compound	symmetry	system	method	remark	result	experiment
2H-SiC	P6_3mc, no. 186	[1-100]–[0001] shear strain: +4.5%	B3LYP	-	calculated energy band gap 3.87 eV	unstrained SiC (2H, P63mc): band gap 3.33 eV (indirect)
LaSb2O4Br	P4/mmm, no. 123	-	r2SCAN+D3(BJ)	-	calculated smallest valence-to-conduction band gap at the same k-point 2.014 eV	-
TiHf3CN3	P4/mmm, no. 123	in the Hf3ZrCN3 lattice	PBEsol	-	phonon-limited in-plane resistivity ρ_ab at 300 K 17.70 μΩ cm; ρ_ph(300 K) along c 35.87 μΩ cm; λ 0.732; electron mean free path λ (300 K) 4.444 nm	-
cubic BAs	-	uniaxially strained by +1.5% along [001]	PET-MAD-S 1.6 (machine-learned potential)	without LO-TO splitting	maximum zone-center phonon frequency (no LO-TO splitting) 670 cm^-1	unstrained BAs (zinc blende, F-43m): highest zone-centre phonon 698 cm⁻¹ (single crystal, 294 K, Raman spectroscopy)
Au4AgBa2As3	P-4m2, no. 115	-	PBEsol	without LO-TO splitting	maximum zone-center phonon frequency (no LO-TO splitting) 195 cm^-1	-
PdCoGe4	R-3m, no. 166	-	LDA	doubtful: it includes the strain energy of another functional's geometry	heat of formation -0.24 eV atom⁻¹	-
GaAgCs2F6	Fm-3m, no. 225	-	r2SCAN+D3(BJ)-ATM	-	ε(0) 7.3	-
L21 AlFeCo2	-	-	r2SCAN+rVV10	-	atomic volume 11.2 Å3/atom	-
Ti2Rh2SbAs	P-4m2	-	MGGAC	-	harmonic mean of the directional hole effective masses 0.613 mₑ	-
Pb2SiGeC2	P3m1, no. 156	-	PET-MAD-S 1.6 (machine-learned potential)	-	elastic modulus C44 9.00 GPa; highest zone-center phonon frequency of the computed cell 669.2 cm^-1; VRH Poisson's ratio 0.293	-
Zr3N2	R-3m	-2.4% uniaxial strain along [1-100]	PBEsol	-	D(E) averaged from about 0.2 eV below to about 0.2 eV above E_F 0.496 states/eV per atom; strain energy E_s 5.497 meV atom⁻¹; uniaxial stress σ (positive in tension) -6.387 GPa	-
CrTiN	P4/nmm, no. 129	-	r²SCAN	-	calculated energy band gap 0.00 eV	-
TiAu2Ga	P63/mmc	-	HSE06	-	D(E) averaged from about 0.2 eV below to about 0.2 eV above E_F 0.475 states/eV per atom	-
Sr3SSe2	P-3m1	-0.5% uniaxial strain along [1-100]	HSE06	-	atomic volume 29.6 Å3/atom	-
L12 Co3V	-	-	SCAN	-	atomic volume 10.4 Å3/atom	Co3V (P6/mmm): volume 11.21 Å³/atom (diffraction)
AgFrS	Cmcm, no. 63	-	r2SCAN+rVV10	-	atomic volume 36.9 Å3/atom	-